DFT results

With SCAN+rVV10, we obtain for SiGe4C3 (I-42m) (+3% biaxial strain in the (100) plane) a mean atomic volume of 15 Å³/atom.

With GGA-PBEsol, we obtain for tetragonal KAu2PO4 (I-42m) a mean atomic volume of 14 Å³/atom.

Calculations on AgH4WNTe4 (I-4) with DFT-LDA yield a mean atomic volume of 20 Å³/atom.

Calculations on monoclinic Mn4CoIr7 (C2) with MACE-MPA-0 (machine-learned potential) (remark: not the ground state) yield a mean atomic volume of 13 Å³/atom.

Calculations on orthorhombic InBi3Se2Te4 (Imm2) with GGA-PBEsol yield a mean atomic volume of 30 Å³/atom.

With GGA-PBEsol, we obtain for tetragonal Fe4CoZn5 (P4/mmm) a mean atomic volume of 12 Å³/atom.

Calculations on VRh (Cmmm) (-1.5% uniaxial strain along [010]) with GGA-PBEsol yield a mean atomic volume of 13 Å³/atom. Experiment gives unstrained VRh (P4/mmm) a volume of 13.58 Å³/atom (diffraction).

Calculations on tetragonal MnGaSn (I4/mmm) (opposite spins on successive (110) layers) with GGA-PBEsol yield a mean atomic volume of 17 Å³/atom.

With GGA-PBEsol, we obtain for YSc2As3 (I4/mmm) a mean atomic volume of 21 Å³/atom.

With PET-OMat-S (machine-learned potential), we obtain for monoclinic RuAg2O2F4 (C2/m) (remark: doubtful: it relaxed to a cell whose proportions differ from the given one's by over 8%) a mean atomic volume of 19 Å³/atom.

With AM05, we obtain for trigonal CuAuAgSn2 (P3m1) a mean atomic volume of 20 Å³/atom.

With GGA-PBEsol, we obtain for trigonal PdPt6Sn4 (P3m1) a mean atomic volume of 18 Å³/atom.

Calculations on monoclinic Si2H2Cl4 (P2_1/c) (under 3 GPa) with r2SCAN+D3(BJ) yield a mean atomic volume of 19 Å³/atom.

Calculations on MgZnHg2SeTe3 (Aem2) with r2SCAN meta-GGA yield a mean atomic volume of 31 Å³/atom.

Calculations on hexagonal silicon diphosphate (P6_3/m) (+1% biaxial strain parallel to (0001)) with GGA-PBEsol yield a mean atomic volume of 12 Å³/atom. Experimentally, unstrained SiP2O7 (P21/c) has a volume of 10.88 Å³/atom (diffraction).

Calculations on orthorhombic bismuth orthoniobate (Cmc2_1) with r2SCAN meta-GGA yield a mean atomic volume of 14 Å³/atom. When BiNbO4 (P-1) is measured, the volume is 13.55 Å³/atom (diffraction).